DFT results

## tetragonal AgTlI2 in I4/mcm
PET-OMat-S (machine-learned potential) results
volume per atom: 36 Å^3/atom
measured: volume = 33.30 Å³/atom (diffraction)

## RuSe2 in P42/mnm
r²SCAN results
volumetric mass density: 7.061 g/cm^3
average nearest-neighbor distance: 2.446 angstrom
lattice parameter along the a axis: 5.636 angstrom
unit-cell edge length c: 3.835 angstrom
average Se-site bond length (3 nearest neighbors): 2.455 angstrom
measured: RuSe2 (pyrite, Pa-3): density = 8.25 g/cm³

## Zn3Ga2 in R-3m
MACE-MPA-0 (machine-learned potential) results
volume per atom: 18 Å^3/atom

## hexagonal HfTi3N4 in P-6m2
r²SCAN results
formation energy: -1.8 eV atom⁻¹

## tetragonal Mg2ZnO3 in I4/mmm, +2.25% (001) biaxial strain, out-of-plane dimension fixed
MS2 results
theoretical Eg: 2.4 eV

## hexagonal Bi (bismuth) in P63/mmc
PBEsol results
bulk modulus B: 61 GPa
measured: Bi (R-3m): bulk modulus = 31.5 GPa (298 K, isothermal)

## GaAlN2 in I-42d
PBEsol results
bulk modulus B: 195 GPa

## tetragonal SnGeO4 in I41md
HSE06@PBE results
theoretical Eg: 2.8 eV